At the r2SCAN+rVV10 level, S (Pbam) (+1% uniaxial strain along [001]) shows a calculated bandgap energy of 0.0 eV. Measurements on unstrained S (Fddd) find a band gap of 2.6 eV (300 K). At the HSE06@PBE level, HfSiO4 (R-3m) shows a calculated bandgap energy of 6.4 eV. In the lab, HfSiO4 (amorphous) shows a band gap of 6.0 eV. At the HSE06@PBE level, CdZnTe2 (Pmn21) shows a calculated bandgap energy of 1.5 eV. According to HSE06, tetragonal Cu2HgI4 (-1.2% uniaxial strain along [110]) has a calculated bandgap energy of 1.6 eV. As measured, Cu2HgI4 (I-42m) has a band gap of 1.96 eV (film, optical measurement). At the vdW-DF2 level, RuNiBi2 (P-3m1) (+1.6% biaxial strain in the (0001) plane, other dimensions held) shows a calculated bandgap energy of 0.0 eV. According to PBEsol, Al2Se3 (R-3c) has a calculated bandgap energy of 1.3 eV. Measurements on Al2Se3 (α) find a band gap of 3.1 eV. According to PBE, Ga2AlAs3 (P3m1) (-2.25% biaxial strain in the (0001) plane, other dimensions held) has a calculated bandgap energy of 1.0 eV. According to rVV10, Na2O (Pn-3m) has a calculated bandgap energy of 0.5 eV. According to HSE06, Mg2CdZnO4 (P4mm) has a calculated bandgap energy of 2.2 eV. According to r2SCAN+SOC, IrBi2 (P21/c) has a calculated bandgap energy of 0.0 eV. When it is measured, the band gap is 0 eV (monoclinic, a metal, no gap). At the PBEsol level, alpha-GeTe shows a calculated bandgap energy of 0.5 eV. Experiment gives it a band gap of 0.6 eV (distorted rock salt). At the HSE06 level, LaBiFe2O6 (R3) shows a calculated bandgap energy of 3.2 eV. Experimentally, LaBiFe2O6 (orthorhombic perovskite, Pnma) has a band gap of 2.17 eV (ceramic, UV-Vis-NIR diffuse reflectance). According to PBEsol, Cd2SeTe (R-3m) (-1.2% biaxial strain in the (0001) plane) has a calculated bandgap energy of 0.0 eV. At the HSE06 level, Al2NP (R3m) shows a calculated bandgap energy of 0.3 eV. At the optB88-vdW level, Pt4S3Se5 (P3m1) (P3m1 order with 12% unlike pairs) (remark: doubtful: the gap is so narrow that the bands may be crossed or inverted) shows a calculated bandgap energy of 0.1 eV. At the LDA level, cubic SrF2 (+2% biaxial strain in the (110) plane) shows a calculated bandgap energy of 6.8 eV.